DFT results

Q: What does rigid-ion Morse (force field) give for Ba$_{3}$O$_{9}$Ti$_{2}$Zr in Pmm2 (biaxial ε$_{∥}$ = +2.4%, (001) plane) (remark: doubtful)?
A: The mean atomic volume is 14.0 Å3/atom.

Task: estimate the DFT-PBE result for Pt$_{3}$Se$_{4}$Te$_{2}$ in C2/m (pressurized to 1 GPa).
Answer: lattice parameter a 6.737 Å, length of lattice vector b 11.66 Å, cell length c 5.173 Å, ρ$_{calc}$ 9.451 g/cm^3, mean nearest-neighbour (NN) spacing 2.581 Å and min. Pt–1NN distance 2.554 Å

Task: estimate the DFT-PBEsol result for stannite-type Cu$_{2}$GeTe$_{4}$Zn.
Answer: lowest zone-center optical phonon frequency (negative if imaginary) 51.28 1/cm

Task: estimate the DFT-PBEsol result for Cs2S3 in Cmc21.
Answer: harmonic mean of the directional hole effective masses 3.161 m0, Hill shear modulus 6.53 GPa, VRH Young's modulus 16.81 GPa, Hill-averaged Poisson ratio 0.286 and longitudinal sound speed in the polycrystalline material 2.452 km s⁻¹

Task: estimate the PET-OMat-S (machine-learned potential) result for CdY in Pm$\bar{3}$m (in the unit cell of YZn) (remark: without LO-TO splitting).
Answer: top zone-centre optical mode 156 1/cm

Task: estimate the PET-OMat-S (machine-learned potential) result for AsGa$_{3}$InN$_{3}$ in P3m1.
Answer: bulk modulus 107 GPa

Task: estimate the SCAN result for cubic CsPbBr3 in Pm-3m (remark: doubtful: it includes the strain energy of another functional's geometry).
Answer: ΔE (vs. Pnma phase) 27.50 meV per atom

Q: What does DFT-PBE give for ordered Ga$_{0.5}$Al$_{0.5}$N in P3m1 (biaxial ε$_{∥}$ = -2%, (0001) plane)?
A: The lattice parameter a is 3.110 Å, the cell length c is 10.38 Å, the ρ$_{calc}$ is 4.767 g/cm^3, the mean nearest-neighbour (NN) spacing is 1.909 Å, the min. Al–1NN distance is 1.896 Å and the longest Al–neighbour distance in the first coordination sphere is 1.905 Å.

Q: What does DFT (LDA) give for face-centered cubic ruthenium?
A: The density of electronic states g(E) within roughly 0.2 eV on either side of the Fermi level is 1.022 states/eV per atom, the average Fermi velocity is 7.123 10⁵ m/s, the Hill shear modulus is 203.2 GPa, the VRH Young's modulus is 514.1 GPa, the elastic stiffness constant C$_{11}$ is 542.1 GPa and the elastic stiffness constant C$_{12}$ is 276.3 GPa.
Experimentally, Ru (P63/mmc) has a Young's modulus of 413.7 GPa (polycrystal, 293 K). Experimentally, Ru (hcp, P63/mmc) has a shear modulus of 173 GPa.

Q: What does DFT-PBE give for B$_{2}$C$_{2}$MnNi$_{3}$ in P$\bar{6}$m2 (remark: doubtful: it includes the strain energy of another functional's geometry)?
A: The formation energy per atom is 0.33 eV/atom.

Q: What does r2SCAN+rVV10 give for S$_{4}$WZr in P$\bar{6}$m2 (remark: doubtful)?
A: The density of electronic states g(E) within roughly 0.2 eV on either side of the Fermi level is 0.167 states/eV per atom.

Q: What does DFT-PBEsol give for Bi$_{2}$Pt$_{8}$Te in P4/mmm (pressurized to 3 GPa)?
A: The volumetric change is -1.625 %.

Q: What does DFT-r2SCAN give for AgCu$_{5}$Sn$_{2}$ in Pmm2 (biaxial ε$_{∥}$ = +0.8%, (001) plane)?
A: The density of electronic states g(E) within roughly 0.2 eV on either side of the Fermi level is 0.234 states/eV per atom and the mean in-plane normal stress in the tension-positive convention is 1.260 GPa.

Q: What does SevenNet-l3i5 (machine-learned potential) give for ordered Na$_{0.5}$Li$_{0.5}$Se in P6$_{3}$/mmc?
A: The formation energy per atom is -0.83 eV/atom.

Q: What does DFT-PBEsol give for B2 ScPt in Pm-3m?
A: The density of electronic states g(E) within roughly 0.2 eV on either side of the Fermi level is 0.586 states/eV per atom, the average Fermi velocity is 7.667 10⁵ m/s and the melting temperature is 2161 K.

Q: What does DFT-PBE give for CdO$_{6}$Zn$_{5}$ in P3m1 (-1.5% (0001) biaxial strain, out-of-plane dimension fixed)?
A: The mean nearest-neighbour (NN) spacing is 1.995 Å, the min. Zn–1NN distance is 1.959 Å and the longest Zn–neighbour distance in the first coordination sphere is 2.001 Å.

Q: What does HSE06@PBE give for ordered MoS$_{0.75}$SeTe$_{0.25}$ in Pm (uniaxial [010] strain of +0.5%)?
A: The calculated minimum vertical band gap is 1.575 eV.

Q: What does DFT-PBEsol give for Cs$_{2}$F$_{3}$I$_{3}$Pt in Fmm2?
A: The calculated E$_{g}$ is 0.28 eV.

Task: estimate the SevenNet-l3i5+D3(BJ) (machine-learned potential) result for AlAs$_{4}$In$_{6}$Sb$_{3}$ in Imm2 (biaxial ε$_{∥}$ = -1%, (001) plane).
Answer: elastic strain energy 1.143 meV per atom and mean in-plane normal stress in the tension-positive convention -0.606 GPa

Q: What does DFT (LDA) give for Mn$_{2}$P$_{2}$O$_{7}$ (manganese pyrophosphate) in P2$_{1}$/c (biaxial ε$_{∥}$ = -0.8%, (001) plane) (remark: not the ground state)?
A: The electron band mass is 2.90 m0.

Q: What does DFT-PBE give for a sheet of GaAsP2 (+1.5% uniaxial strain along a shortest lattice vector) (remark: doubtful)?
A: The conduction band minimum below the vacuum level is 5.27 eV.

Task: estimate the DFT-PBE result for CeRh2As2 in P4/nmm.
Answer: formation energy per atom -0.92 eV/atom

Q: What does SevenNet-0 (machine-learned potential) give for PbS in P63mc?
A: The mean atomic volume is 33.5 Å3/atom.
Experimentally, PbS (Fm-3m) has a volume of 25.98 Å³/atom (200 K, diffraction).

Q: What does DFT-PBEsol give for cubic bismuth ferrite?
A: The magnetic moment per atom is 0.54 μB per atom.
In experiments on BiFeO3 (perovskite), the saturation moment per atom is 0.01 μB (in a saturating field, 5 K, weak ferromagnetism of canted antiferromagnet, epitaxial film, SQUID magnetometry).

Q: What does WC give for PTaO4 in Cmcm (on the lattice of PVO4)?
A: The density of electronic states g(E) within roughly 0.4 eV on either side of the Fermi level is 0.522 states/eV per atom.

Task: estimate the DFT-PBE result for PtNiSi2 in Pm (remark: doubtful: it includes the strain energy of another functional's geometry).
Answer: formation energy per atom -0.56 eV/atom

Task: estimate the PBE+U result for Co$_{4}$EuKP$_{4}$ in Cmmm.
Answer: mean atomic volume 16.9 Å3/atom

Q: What does DFT-PBE give for Cd$_{5}$S$_{5}$SeZn in P3m1 (pressurized to 1.5 GPa) (remark: without LO-TO splitting)?
A: The top zone-centre optical mode is 295 1/cm.

Q: What does DFT-r2SCAN give for LiNiZn$_{2}$ in Fm$\bar{3}$m?
A: The density of electronic states g(E) within roughly 0.2 eV on either side of the Fermi level is 0.364 states/eV per atom and the average Fermi velocity is 8.554 10⁵ m/s.

Task: estimate the MACE-MPA-0 (machine-learned potential) result for LaGaO$_{3}$ (lanthanum gallate) in Pm$\bar{3}$m.
Answer: ΔE (vs. R$\bar{3}$c phase) 56.07 meV per atom

Q: What does DFT (LDA) give for ordered Mg$_{0.25}$Cd$_{0.25}$Zn$_{0.5}$O in Pmm2 (biaxial ε$_{∥}$ = -3%, (100) plane) (remark: without LO-TO splitting)?
A: The top zone-centre optical mode is 591 1/cm.

Task: estimate the DFT-PBEsol result for Hf$_{2}$N$_{3}$Si in C2/m.
Answer: ρ$_{calc}$ 11.48 g/cm^3, mean nearest-neighbour (NN) spacing 2.043 Å, lattice parameter a 13.35 Å, length of lattice vector b 2.942 Å, cell length c 6.401 Å and angle β between the conventional lattice vectors a and c 100.4 deg